First-principles data

Compound & Space group & System & experiment & Method & Remark & Result \\
\hline
CuNiCrF$_6$ & #150 & - & - & PBE+U & - & magnetization M 0.6 μ_B/atom \\
magnesium orthogermanate & #164 & -0.8% strain applied along the [11$\bar{2}$0] axis & unstrained Mg2GeO4 (Fd-3m): volume = 10.01 Å³/atom (diffraction) & DFT (PBE) & - & average volume per atom 11 Å3/atom \\
Mn3Ge & Pm-3m & - & Mn3Ge (D0_22, I4/mmm): saturation moment per atom = 0.23 μB (298 K, composition Mn3.4Ge) & r2SCAN meta-GGA & - & magnetization M 2.3 μ_B/atom \\
CsCl-type MgRh & - & - & volume = 14.88 Å³/atom (diffraction) & SevenNet-l3i5 (machine-learned potential) & - & average volume per atom 15 Å3/atom \\
W$_2$MoO$_6$ & - & ultrathin sheet & - & DFT (PBE) & - & theoretical minimum direct band gap 1.756 eV \\
Al$_5$InAs$_3$P$_3$ & #1 & +1.2% strain applied along the [100] axis & - & GFN1-xTB (tight binding) & - & average volume per atom 22 Å3/atom \\
Na$_4$Mn$_4$PAs$_3$ & #25 & opposite spins on successive (100) layers & - & DFT (PBEsol) & - & crystallographic density D$_x$ 4.247 g/cm3; mean nearest-neighbour distance 2.613 angstrom \\
InAlPAs & P3m1 & -0.5% biaxial strain in the (0001) plane & - & DFT (PBEsol) & - & ε$_{zz}$ (z normal to the (0001) plane) 0.263 % \\
RbNaH2 & P4/mmm & - & - & WC & - & m$_e$* 0.48 m_0 \\
cubic PbZrO3 & Pm-3m & - & - & DFT (PBEsol) & - & lowest ω$_{opt}$(Γ) (< 0 if imaginary) -133.5 cm⁻¹ \\
ScGa$_2$AlO$_6$ & #146 & - & - & DFT (PBEsol) & - & crystallographic density D$_x$ 5.181 g/cm3; mean nearest-neighbour distance 1.922 angstrom; unit-cell parameter a 5.021 angstrom; unit-cell edge length c 13.54 angstrom; avg. NN distance at the Sc site (6 neighbors) 2.113 angstrom \\
wolframite nickel tungsten oxide & - & - & volume = 10.65 Å³/atom (diffraction) & r2SCAN meta-GGA & not the ground state & average volume per atom 11 Å3/atom \\